Computed values

According to GFN1-xTB (tight binding), hexagonal LiHgC₁₂ [P6/mmm] has a bulk modulus of 107 GPa. At the SevenNet-l3i5 (machine-learned potential) level, trigonal Al₃As₂Sb [P3m1] shows a bulk modulus of 58 GPa. When SnO2 (rutile, P42/mnm) is measured, the bulk modulus is 203 GPa. According to vdW-DF-cx, SnO2 [P42/nmc] (remark: doubtful: the cell is unstable against strain in DFT) has a bulk modulus of 176 GPa. When Fe (Im-3m) is measured, the bulk modulus is 160 GPa (approximate value). At the DFT-PBE level, bcc iron [Im-3m] (remark: doubtful) shows a bulk modulus of 191 GPa. According to PET-MAD-S 1.6 (machine-learned potential), hexagonal TaZrN₂ [P-6m2] has a bulk modulus of 235 GPa. At the SevenNet-0 (machine-learned potential) level, rhombohedral ordered Mg₀.₂₅Zn₀.₇₅Se [R3m] shows a bulk modulus of 54 GPa. At the DFT-r2SCAN level, Al3In [Pm-3m] shows a bulk modulus of 71 GPa. Experimentally, Mo (Im-3m) has a bulk modulus of 266 GPa (isothermal, piston-cylinder compression). According to LAK, body-centered cubic molybdenum has a bulk modulus of 245 GPa. At the GFN1-xTB (tight binding) level, Ga3Al4As7 [R3m] (R3m order with 29% unlike pairs) shows a bulk modulus of 63 GPa. When InN (Fm-3m) is measured, the bulk modulus is 170 GPa. According to GFN1-xTB (tight binding), rock-salt indium nitride [Fm-3m] has a bulk modulus of 124 GPa. At the MACE-MPA-0 (machine-learned potential) level, cubic Ag₃Hg [Pm-3m] shows a bulk modulus of 74 GPa. At the PET-OMat-S (machine-learned potential) level, tetragonal TiTaSi₂ [P4/mmm] shows a bulk modulus of 133 GPa. According to GFN1-xTB (tight binding), trigonal HfSi₃C₄ [P3m1] has a bulk modulus of 163 GPa. In experiments on ScN (Fm-3m), the bulk modulus is 221 GPa (powder, synchrotron XRD in a diamond anvil cell to 53.9 GPa). According to DFT-PBE, rock-salt ScN [Fm-3m] has a bulk modulus of 201 GPa. At the PET-OMat-S (machine-learned potential) level, monoclinic Li₂WO₃ [C2/c] (remark: doubtful: it relaxed to a cell whose proportions differ from the given one's by over 8%) shows a bulk modulus of 99 GPa. At the MACE-MPA-0 (machine-learned potential) level, MgZnTi2O6 [Cm] shows a bulk modulus of 107 GPa.